First-principles data

ErAuSn (space group P63mc, #186) by PBE -> volume 23.5 Å³ per atom [measured: ErAuSn (F-43m): volume = 24.02 Å³/atom (diffraction)]
NaBiTi2O6 (space group P4mm) by r2SCAN+rVV10 -> volume 12.2 Å³ per atom
ThURh6 (space group Fm-3m, #225) by PBE -> volume 16.8 Å³ per atom
SnGeTe2 (space group R3m) by rev-vdW-DF2 -> volume 30.0 Å³ per atom
Cs3Au2N3 (space group P-3m1, #164) by r2SCAN+rVV10 -> volume 30.3 Å³ per atom
Li5Zn2P3 (space group P3m1, #156) by LAK -> volume 14.8 Å³ per atom
GeAs4Te4 (space group P-3m1, #164) by r2SCAN+rVV10 -> volume 25.7 Å³ per atom
AuInS2 (space group R-3m, #166) by r2SCAN+rVV10 -> volume 23.4 Å³ per atom
KLaTi2O6 (space group P4/mmm, #123) by r2SCAN -> volume 11.9 Å³ per atom
MnBr3 (space group P-31m) by r2SCAN+rVV10 -> volume 27.0 Å³ per atom
Ca2ZnN2 (space group I4/mmm, #139) by r2SCANh -> volume 15.9 Å³ per atom [measured: volume = 16.26 Å³/atom (diffraction)]
ZrFe4Co6Cu (space group P4/mmm, #123) by PBE -> volume 12.2 Å³ per atom
Hf5Sn2Te3Se9 (space group Pm, #6) by r2SCAN -> volume 30.0 Å³ per atom
Mn3NiZnGa (space group P3m1, #156) by PBE -> volume 13.2 Å³ per atom
AcAlF6 (space group R-3, #148) by r2SCAN+rVV10 -> volume 11.9 Å³ per atom
TaReSi (space group Ima2) by r2SCAN -> volume 14.9 Å³ per atom
type-a KCuF3 by PBE -> volume 14.2 Å³ per atom [measured: volume = 13.49 Å³/atom (diffraction)]
Lu2W3O12 (space group P-4, #81) by PBE -> volume 21.4 Å³ per atom
natisite-type Li2VSiO5 by r2SCAN+U -> volume 9.9 Å³ per atom [measured: volume = 9.98 Å³/atom (293 K, diffraction)]
Tl2CuNiCl6 (space group P4/mmm, #123) by r2SCAN+U -> volume 22.6 Å³ per atom
Ba2MgWO6 (space group P-3m1) by r2SCAN+U -> volume 15.0 Å³ per atom [measured: Ba2MgWO6 (Fm-3m): volume = 13.35 Å³/atom (diffraction)]
CsBaCl3 (space group P4/nmm) by r2SCAN+rVV10 -> volume 32.9 Å³ per atom
HfOS (space group P63mc) by r2SCAN+rVV10 -> volume 15.6 Å³ per atom
Rb2SbCl6 (space group Fm-3m, #225) by r2SCAN+rVV10 -> volume 28.2 Å³ per atom